Task: estimate the optB88-vdW result for trigonal Pb5Ge3O11 in P3.
Answer: isotropic shear modulus 22.6 GPa, tensile modulus (isotropic) 57.0 GPa, polycrystalline Poisson's ratio ν 0.260, elastic tensor component C11 68.5 GPa, elastic tensor component C12 26.0 GPa and elastic tensor component C13 19.3 GPa
Measurements on it find a shear modulus of 23.91 GPa (trigonal, single crystal, 298 K, Hill average of single-crystal constants, adiabatic, resonance), a Poisson's ratio of 0.248 (trigonal, single crystal, 298 K, Hill average of single-crystal constants, adiabatic, resonance), a C11 of 68 GPa (298 K, ultrasonic), a C12 of 25.7 GPa (298 K, ultrasonic) and a C13 of 17.9 GPa (298 K, ultrasonic pulse superposition).

Task: estimate the rev-vdW-DF2 result for CrVO4-type InVO4.
Answer: isotropic shear modulus 41.4 GPa, tensile modulus (isotropic) 106 GPa, polycrystalline Poisson's ratio ν 0.278, elastic tensor component C11 198 GPa, elastic tensor component C12 62.6 GPa and elastic tensor component C13 70.8 GPa

Q: What does r2SCAN+D4 give for cubic Lu2O3 in Ia-3?
A: The isotropic shear modulus is 75.2 GPa, the tensile modulus (isotropic) is 196 GPa, the polycrystalline Poisson's ratio ν is 0.303, the elastic tensor component C11 is 250 GPa, the elastic tensor component C12 is 123 GPa and the elastic tensor component C13 is 123 GPa.
Experiment gives it a shear modulus of 69.31 GPa (Mn2O3 type, polycrystal, 293 K, 96% dense, resonance), a Young's modulus of 178 GPa (ceramic) and a Poisson's ratio of 0.287 (polycrystal, 95.7% dense, 293 K, sonic resonance).

Task: estimate the r2SCAN+D4 result for fluorite ThO2.
Answer: isotropic shear modulus 95.4 GPa, tensile modulus (isotropic) 247 GPa, polycrystalline Poisson's ratio ν 0.297, elastic tensor component C11 375 GPa, elastic tensor component C12 116 GPa and elastic tensor component C13 116 GPa
In the lab, it shows a shear modulus of 100.6 GPa (ceramic, pore-free), a Young's modulus of 240 GPa (ceramic, 99.5% pure, not fully dense (9.25 g/cm3)), a Poisson's ratio of 0.28 (303 K, density 9700 kg/m3), a C11 of 367 GPa (fluorite, single crystal) and a C12 of 106 GPa (fluorite, single crystal).